Calculated properties

zinc blende boron monophosphide in F-43m, no. 216, -1.2% uniaxial strain along [001] | GFN1-xTB (tight binding) | volume per atom 11.9 Å³ per atom; vs lab value: unstrained BP (F-43m): volume 11.77 Å³/atom (diffraction)
W3V in Fm-3m | PET-OMat-S (machine-learned potential) | volume per atom 15.5 Å³ per atom
tetragonal Al5MoSc2 in I4mm, no. 107 | PBEsol | volume per atom 16.8 Å³ per atom
AgAs3O6 in P2/m | PBEsol | volume per atom 13.2 Å³ per atom
rhombohedral Cl6In2MgPb in R3, no. 146 | r²SCAN | volume per atom 29.0 Å³ per atom
tetragonal AsZr2 in I4/mmm, no. 139 | r²SCAN | volume per atom 19.7 Å³ per atom
orthorhombic niobium monophosphide (NbP) in Cmcm, no. 63 | r²SCAN | volume per atom 15.4 Å³ per atom
rhombohedral Ba2O6SrTe in R-3, no. 148 | LDA | volume per atom 15.2 Å³ per atom
monoclinic B2PbS2Se2 in C2, no. 5 | PET-OMAD-S (machine-learned potential) | volume per atom 20.1 Å³ per atom
hexagonal BrCl2K in P6_3/mmc, no. 194 | LDA | volume per atom 36.1 Å³ per atom
orthorhombic CuGaPt2 in Cmmm, no. 65 | r²SCAN | volume per atom 14.0 Å³ per atom
cubic CaO8Sc4Sr in F-43m, no. 216 | MS1 | volume per atom 14.1 Å³ per atom